Tl3Co2Mn [P4/mmm, no. 123] by PBEsol+SOC → computed band gap 0.0 eV
NiAu2CuIn2 [P3m1] by LDA → computed band gap 0.0 eV
IF5 [Cmc21], at 2 GPa by LDA → computed band gap 4.6 eV
SmSF [P4/nmm], at 4 GPa by r2SCAN+SOC → computed band gap 0.0 eV [measured: SmSF (P4/nmm) at ambient pressure: band gap = 2.53 eV (optical absorption edge)]
Al2Cu2MgCa [P-3m1, no. 164] by HSE06 → computed band gap 0.0 eV
AgCN [R3m, no. 160] by DD-PBE0 → computed band gap 5.0 eV
LuBr3 [P63/m] by HSE06+D3 → computed band gap 4.6 eV
TlSe-type TlInS2 [I4/mcm] by HSE06@PBE → computed band gap 1.4 eV [measured: TlInS2 (monoclinic layered, C2/c): band gap = 2.23 eV (300 K, optical measurements)]